Computed values

Task: estimate the DFT-HSE06 result for orthorhombic Ba1 O2 (space group Cmcm).
Answer: calculated bandgap 4.2 eV

Task: estimate the DFT-PBE result for orthorhombic Er2 I1 O4 Y1 (space group Cmcm) (remark: 4f levels left out).
Answer: calculated bandgap 4.3 eV

Task: estimate the PBE+U result for triclinic Cr2 Mn1 O5 (space group P1̄).
Answer: calculated bandgap 0.0 eV

Q: What does GW (G0W0@r2SCAN) give for tetragonal C4 Mg1 Na2 (space group P4̄m2) (start: r²SCAN)?
A: The calculated bandgap is 7.0 eV.

Q: What does DFT-HSE06 give for YSiTe3 (space group P21/c)?
A: The calculated bandgap is 1.9 eV.

Task: estimate the DFT-r2SCAN result for rhombohedral As6 K1 La1 Mg7 (space group R3).
Answer: calculated bandgap 1.7 eV

Q: What does DFT-HSE06 give for rhombohedral Rb1 S2 Sb1 (space group R3̄m)?
A: The calculated bandgap is 1.4 eV.

Q: What does DFT-r2SCAN give for monoclinic Li1 Mn1 O5 P1 (space group C2/c)?
A: The calculated bandgap is 1.7 eV.

Q: What does G0W0 with spin-orbit coupling give for monoclinic Ba1 Li1 Se3 Y1 (space group P2₁/m)?
A: The calculated bandgap is 2.8 eV.

Q: What does DFT-HSE06 give for cubic F6 Mg1 Zr1 (space group Pn3̄)?
A: The calculated bandgap is 9.2 eV.

Task: estimate the DFT-HSE06 result for hexagonal N1 O12 Pr5 Si3 (space group P6₃/m) (remark: 4f levels left out).
Answer: calculated bandgap 3.3 eV

Task: estimate the DFT-HSE06 result for alpha-GeS.
Answer: calculated bandgap 1.8 eV
As measured, it has a band gap of 1.56 eV (orthorhombic layered alpha-GeS, 300 K, optical absorption).